Simulation summary

compound  symmetry  system  method  result  observed
CuGaGeTe4  I-4  -  HSE06 hybrid DFT  calculated min. direct gap 1.22 eV  -
BPS2Se  P-1  -  HSE06 hybrid DFT  calculated min. direct gap 3.57 eV; calculated band gap in the presence of spin-orbit coupling 3.46 eV  -
Mg2Ni3O8  C2/m  -  r2SCAN+U  calculated min. direct gap 1.49 eV  -
MnV2F12  P21  -  r2SCAN+U+rVV10  calculated min. direct gap 0.98 eV  -
Br3K3SrTe  P4/mmm  -  HSE06 hybrid DFT  calculated min. direct gap 3.21 eV  -
BeCl5Tl3  I4/mcm  -  HSE06 hybrid DFT  calculated min. direct gap 4.52 eV; calculated band gap in the presence of spin-orbit coupling 4.17 eV  -
CuPN2  I-42d  -  HSE06+D3  calculated min. direct gap 3.69 eV; theoretical density 5.45 g/cc  -
wurtzite Ge0.5Si0.5  -  -  HSE06 hybrid DFT  calculated min. direct gap 1.12 eV; calculated band gap in the presence of spin-orbit coupling 0.89 eV  Ge0.5Si0.5 (alloy, amorphous): optical gap 1.45 eV (film, hydrogenated a-Si,Ge:H, about 50 at.% Ge, glow discharge, Tauc plot)
NiAs-type MgSe  P63/mmc  -  HSE06 hybrid DFT  calculated min. direct gap 3.38 eV; calculated band gap in the presence of spin-orbit coupling 3.21 eV  MgSe (zinc blende, F-43m): band gap 4.05 eV (300 K)
Ac4O9  R3c  no spin  HSE06 hybrid DFT  calculated min. direct gap 4.75 eV; theoretical density 7.70 g/cc  -
Cs3Cu3O8Sb2  R-3m  -  HSE06 hybrid DFT  calculated min. direct gap 2.92 eV; calculated band gap in the presence of spin-orbit coupling 2.90 eV  -
LaCuOTe  P4/nmm  -  HSE06 hybrid DFT  calculated min. direct gap 2.21 eV; calculated band gap in the presence of spin-orbit coupling 1.98 eV  band gap 2.4 eV (powder, optical measurement), band gap 2.31 eV (298 K, bulk sample)